When TaCrAlC [No. 164] (at 15 GPa) is calculated with r2SCAN, the unit-cell parameter a is 2.917 Å, the c-axis length is 12.91 Å, the ρ_calc is 9.492 g/cc and the mean nearest-neighbour distance is 2.175 Å.
When LaGaO3 (R-3c) is measured, the volume is 11.91 Å³/atom (diffraction). When rhombohedral lanthanum gallate (started as R-3c) is calculated with SevenNet-l3i5 (machine-learned potential), the mean atomic volume is 12.2 Å3/atom.
We ran SevenNet-0 (machine-learned potential) on HfAgGa2 [No. 123] (-3% biaxial strain in the (001) plane) and found that its mean atomic volume is 17.3 Å3/atom.
We ran r2SCAN on SnGe [No. 186] (+2.4% uniaxial strain along [0001], other dimensions held) and found that its N(E) within ~0.2 eV of EF is 0.023 states/eV per atom, its elastic strain energy is 6.200 meV atom⁻¹ and its σ_uniaxial (tensile > 0) is 2.834 GPa.
Experimentally, Sc3BIn (Pm-3m) has a volume of 18.96 Å³/atom (diffraction). We ran PBEsol on antiperovskite Sc3BIn [Pm-3m] and found that its mean atomic volume is 19.9 Å3/atom.
We ran RPBE on LuS [F-43m] and found that its calculated electronic band gap is 0.00 eV.
We ran LDA on GaAl6N7 [No. 160] and found that its CBM effective mass is 0.37 m₀.
When KCuO (I-4m2) is measured, the volume is 19.82 Å³/atom (diffraction). When KCuO [No. 123] is calculated with MACE-MPA-0 (machine-learned potential), the mean atomic volume is 20.6 Å3/atom.